Simulation summary

MgZnCdSnSe4 [I-4] by HSE06 → computed band gap Eg 1.68 eV
ordered CdS0.5Se0.5 [I4_1/amd, tetragonal], (001)-plane biaxial strain: -1.5% by r2SCAN → strain along the (001) plane normal 1.239 %
ordered MgS0.6Se0.2Te0.2 [Imm2, orthorhombic], applied [100]–[010] shear of +4.5% by PBEsol → softest optical mode frequency at q = 0 (negative if unstable) 44.09 1/cm, direction-averaged optical dielectric constant 4.663, long-wavelength index of refraction (isotropic average) 2.159
CaLaSi2 [Cmcm] by HSE06 → formation enthalpy -0.67 eV per atom
Ga1 Ru2 W1 [P4/mmm, tetragonal] by r2SCAN → DOS within ~0.2 eV of EF 0.573 states/eV per atom, average vF 5.034 10⁵ m/s, free-carrier plasma energy averaged over all directions 5.783 eV, free-carrier plasma energy in the ab plane 6.871 eV, c-axis unscreened plasma energy 2.431 eV, direction-averaged ρλ 9.032 10⁻¹⁶ Ω m²
Ba2CdAl2O6 [C2/m] by MACE-MPA-0 (machine-learned potential) → formation enthalpy -2.47 eV per atom
chalcopyrite CdSnP2 [I-42d, tetragonal] by HSE06 → formation enthalpy -0.17 eV per atom [experiment: formation enthalpy -89.8 kJ/mol]
Br6 La1 Rb1 Sn1 [P312, trigonal] by HSE06 → computed minimum vertical band gap 4.274 eV
La1 Li1 Te2 [R-3m, rhombohedral] by B3PW91 → computed band gap Eg 2.10 eV
Mg2CdSc6Zn3 [Cmmm] by r2SCAN → D_calc 4.221 g/cm^3, nearest-neighbor distance averaged over all atoms 2.934 Å, lattice constant a 4.785 Å, cell parameter along the b axis 14.35 Å, c-axis length 7.184 Å, Mg–neighbour distance averaged over the 14 closest atoms 3.254 Å
Li1 S3 V1 [Cm, monoclinic] by PBEsol → softest optical mode frequency at q = 0 (negative if unstable) 102.1 1/cm
Bi4 Ge1 S1 Te6 [P-3m1, trigonal] by LDA → softest optical mode frequency at q = 0 (negative if unstable) 18.80 1/cm
Cl6 Li1 Re1 [C2/m, monoclinic] by rVV10 → mean bond length between the Re site and its 6 nearest neighbours 2.347 Å
C4 Ge2 Si5 Ta1 [P3m1, trigonal] by r2SCAN → D_calc 5.215 g/cm^3, nearest-neighbor distance averaged over all atoms 1.977 Å, lattice constant a 3.260 Å, c-axis length 17.80 Å, mean bond length between the Ta site and its 3 nearest neighbours 2.092 Å
Ag2 Ru1 W1 [Cmcm, orthorhombic] by PBEsol → cell volume per atom 15.4 A^3/atom
Nb2 Pd1 [I4/mcm, tetragonal], at the lattice parameters of Nb2Ni by HSE12 (remark: without LO-TO splitting) → top zone-centre optical mode 410 1/cm
O2 Sc2 Se1 [P-3m1, trigonal], -1% [0001] uniaxial strain by PBEsol → softest optical mode frequency at q = 0 (negative if unstable) 154.6 1/cm
Ba1 In2 Pt2 [I4/mmm, tetragonal], under 3 GPa pressure by PBEsol (remark: without LO-TO splitting) → top zone-centre optical mode 166 1/cm
NbPd [P4/mmm] by TPSS → cell volume per atom 16.1 A^3/atom
Al1 Hf4 N4 [I4/m, tetragonal] by PBEsol → incompressibility 213 GPa
fluorite ThO2 by r2SCAN → cell volume per atom 14.7 A^3/atom [experiment: volume 14.57 Å³/atom (diffraction)]
ordered Sb2S1.5Se0.5Te [R3m, rhombohedral], applied [11-20]–[1-100] shear of +3.6% by PET-MAD-S 1.6+D3(BJ) (machine-learned potential) → strain energy per atom 3.002 meV per atom, shear stress 0.953 GPa
scheelite-type HfSiO4, (110)-plane biaxial strain: +2.4% by PBEsol → cell volume per atom 10.0 A^3/atom [experiment: unstrained HfSiO4 (I41/amd): volume 10.73 Å³/atom (diffraction)]
CuBrCl [P21/m] by r²SCAN+D3(BJ) (remark: doubtful) → incompressibility 20 GPa